Computed values

Task: estimate the HSE06 result for In2Si2O7 (Fd-3m) (at 10 GPa).
Answer: volume 9.2 Å^3/atom
Measurements on In2Si2O7 (C2/m) at ambient pressure find a volume of 11.89 Å³/atom (300 K, diffraction).

Q: What does PBEsol give for NiCuPt (Imma) (at 4.5 GPa)?
A: The electronic density of states near the Fermi level (within about 0.2 eV) is 1.243 states/eV per atom, the spin polarization near the Fermi level is -55.18 % and the maximum spin magnetic moment on a single atom is 0.455 Bohr magnetons.

Task: estimate the SevenNet-l3i5 (machine-learned potential) result for Ti$_{3}$Ir$_{2}$NiGa$_{2}$Si (Amm2).
Answer: E$_{f}$ -0.81 eV/atom

Task: estimate the PBEsol result for CaGaF$_{5}$ (C2/m) (remark: doubtful: it relaxed to a cell whose proportions differ from the given one's by over 8%).
Answer: volume 14.3 Å^3/atom

Task: estimate the EV93 result for Cd$_{6}$S$_{5}$Te (R3) (uniaxial strain ∥ [1$\bar{1}$00]: +1%, transverse dimensions constant).
Answer: electron band mass 0.17 m0

Task: estimate the r²SCAN result for CaGa$_{2}$Po$_{4}$ (I422).
Answer: electronic density of states near the Fermi level (within about 0.2 eV) 0.031 states/eV per atom

Task: estimate the PBEsol result for V$_{2}$Mn$_{4}$GeSi (I4mm).
Answer: relative energy taking the P4/mmm atomic ordering with 100% unlike-species pairs as zero 83.91 meV/atom, Hill-averaged Poisson ratio 0.295, aggregate compressional wave velocity V$_{P}$ 7.111 km s⁻¹, transverse acoustic velocity v$_{T}$ in polycrystalline form 3.831 km s⁻¹ and Debye temperature from elastic constants 567.2 K

Q: What does HSE06 give for Nb$_{3}$Mo$_{3}$PbGe (R3) (uniaxial strain ∥ [0001]: +3%, transverse dimensions constant)?
A: The electronic density of states near the Fermi level (within about 0.2 eV) is 0.338 states/eV per atom, the strain energy per atom is 14.40 meV/atom and the uniaxial stress (+ tensile, − compressive) is 8.890 GPa.